Calculated properties

[BLYP] orthorhombic K1 O3 Pd1 Y1 [Imm2, no. 44]: computed direct band gap = 1.005 eV
[AM05] hexagonal Ga1 Mn6 Sn1 [P-6m2, no. 187], alternating spin-up and spin-down (0001) planes: net magnetization = 0.06 μ_B/atom
[DFT-PBE] CuPt-ordered GaAlAs2, uniaxial strain ε = +3% along [1-100]: unit cell dimension a = 4.152 Å, unit cell dimension c = 19.81 Å, theoretical density = 4.234 g/cm3, average nearest-neighbor distance = 2.491 Å, distance from gallium to the closest atom in its first coordination shell = 2.502 Å, longest Ga–X distance (X = first-shell neighbor) = 2.532 Å
[vdW-DF2] La2NiO4 [I4/mmm]: net magnetization = 0.15 μ_B/atom
[DFT-PBEsol] tetragonal Al1 O4 P1 [I-4, no. 82]: lowest Γ-point phonon frequency excluding acoustic modes (imaginary reported as negative) = 112.9 cm⁻¹, mean clamped-ion dielectric constant = 2.153, long-wavelength refractive index n∞ averaged over polarisation directions = 1.467, optical birefringence (extraordinary minus ordinary) = 0.003; vs experimental value: Al1 O4 P1 (P3221): electronic permittivity 2.32 (in the basal plane, optical value quoted from Weber's handbook); Al1 O4 P1 (berlinite, hexagonal, P3121): refractive index 1.529 (at 589 nm)
[PET-OMat-S (machine-learned potential)] S1 Se1 Zr1, sheet: ΔEf = -1.30 eV atom⁻¹
[HSEsol] tetragonal Ba2 Hf1 O6 Pb1 [P4/mmm, no. 123]: computed direct band gap = 2.028 eV
[vdW-DF-C09] tetragonal BaTiO3 [P4mm]: computed direct band gap = 2.136 eV; vs experimental value: smallest direct gap 3.05 eV (tetragonal, single crystal, 298 K, from k^2 extrapolation, optical absorption edge)
[DFT-PBEsol] orthorhombic B4 Fe7 Mn1 [Cmm2, no. 35]: longest Mn–X distance (X = first-shell neighbor) = 2.647 Å
[DFT-PBE] cubic Mo1 Te2 [Pa-3, no. 205]: C44 = 32.15 GPa, largest on-site spin moment = 1.667 μB, Poisson's ratio (Hill) = 0.290, longitudinal sound velocity vl (polycrystalline) = 4.243 km s⁻¹, polycrystalline shear wave velocity = 2.308 km s⁻¹, Debye temperature from elastic wave velocities = 259.5 K
[optB88-vdW] orthorhombic Ge1 O8 Si2 Sn1 [Cmmm, no. 65], ε_biax = +1.6% in the (001) plane, all other strains zero: computed band gap = 1.69 eV
[vdW-DF] BaSrZr2O6 [Fm-3m], at 8 GPa: electron effective mass m* = 0.48 m0
[DFT-PBE] NbW2S3Se3, sheet: electronic density of states near the Fermi level (within about 0.2 eV) = 0.439 states/eV per atom
[PET-OMat-S (machine-learned potential)] orthorhombic Hf1 O6 Sr2 Ti1 [Pmm2, no. 25], (010) biaxial strain, ε = +3%: ΔE vs. the undeformed cell = 17.40 meV atom⁻¹, average in-plane normal stress (+ tensile, − compressive) = 6.285 GPa
[r²SCAN+D3(BJ)] monoclinic Cu1 Ga1 O8 W2 [P2, no. 3], uniaxial ε_[001] = -3.6%, ε⊥ = 0: computed band gap = 0.74 eV
[DFT-PBE] α-GaAsO4 [P3121], +2% biaxial strain in the (0001) plane: ΔE vs. the undeformed cell = 1.589 meV atom⁻¹, average in-plane normal stress (+ tensile, − compressive) = 1.111 GPa
[DFT (LDA)] CaF2-type CoSi2, +3% [001]/[110] shear strain: electronic density of states near the Fermi level (within about 0.2 eV) = 0.337 states/eV per atom, mean magnitude of the group velocity on the Fermi surface = 7.457 10⁵ m/s, ΔE vs. the undeformed cell = 3.544 meV atom⁻¹, shear component of the stress tensor = 2.982 GPa
[DFT-r2SCAN] Y2TaNbO8 [C2]: electron effective mass m* = 3.25 m0
[DFT-r2SCAN] rhombohedral Ge1 S2 Sn1 [R-3m, no. 166]: volume per atom = 21.9 Å³ per atom
[DFT-PBE] Ge1 Se4 Sn1, sheet: electron affinity χ = 5.55 eV
[DFT (LDA)] GaAl3B2N6 [P3m1], at 12 GPa: volume per atom = 8.5 Å³ per atom
[DFT-PBEsol] hexagonal Co1 O1 [P6_3/mmc, no. 194]: electronic density of states near the Fermi level (within about 0.2 eV) = 1.177 states/eV per atom, mean magnitude of the group velocity on the Fermi surface = 1.549 10⁵ m/s, largest on-site spin moment = 2.311 μB; vs experimental value: Co1 O1 (NaCl type): ordered moment 3.8 μB (for Co, low temperature, type 2 structure, moment 11.5 deg from [001], neutron diffraction)
[GLLB-SC] 2H-AlN: computed direct band gap = 6.287 eV; vs experimental value: band gap 5.9 eV
[DFT (LDA)] tetragonal Al2 Co1 Mo1 [P4/mmm, no. 123] (remark: without LO-TO splitting): highest Γ-point phonon frequency = 387 cm⁻¹
[DFT-PBE] orthorhombic Ag1 Pd5 Sn2 [Amm2, no. 38], at a pressure of 5 GPa: electronic density of states near the Fermi level (within about 0.2 eV) = 0.360 states/eV per atom
[DFT-r2SCAN] hexagonal Co3 Cu5 [P-6m2, no. 187], at a pressure of 12 GPa: electronic density of states near the Fermi level (within about 0.2 eV) = 0.778 states/eV per atom, spin polarization ratio near the Fermi energy = -64.55 %, largest on-site spin moment = 1.789 μB
[PET-OMat-S (machine-learned potential)] rock-salt NbC: ΔEf = -0.52 eV atom⁻¹; vs experimental value: formation enthalpy -134.9 kJ/mol, or -0.6991 eV/atom (298 K)
[DFT-r2SCAN] tetragonal In4 N5 Y1 [I4/m, no. 87], ε_biax = +1.5% in the (001) plane, all other strains zero: reciprocal of the direction-averaged inverse hole effective mass = 0.570 m0, ΔE vs. the undeformed cell = 6.898 meV atom⁻¹, average in-plane normal stress (+ tensile, − compressive) = 5.780 GPa
[AM05] monoclinic Cd1 Mn2 O3 [C2/m, no. 12], FM state: electronic density of states near the Fermi level (within about 0.4 eV) = 0.217 states/eV per atom, spin polarization ratio near the Fermi energy = 37.23 %, largest on-site spin moment = 4.083 μB
[HSE06@PBE] orthorhombic Ba2 Sb2 Zn1 [Ibam, no. 72], constrained to the Ba2ZnBi2 lattice: computed band gap = 0.80 eV
[HSE06@PBE] orthorhombic Hf3 S8 Zr1 [Pmm2, no. 25]: computed band gap = 1.67 eV
[DFT-PBE] Zr2Nb4C3N3 [P3m1], +2.4% biaxial strain in the (10-10) plane, other dimensions held: electronic density of states near the Fermi level (within about 0.4 eV) = 0.328 states/eV per atom, ΔE vs. the undeformed cell = 25.40 meV atom⁻¹, average in-plane normal stress (+ tensile, − compressive) = 14.45 GPa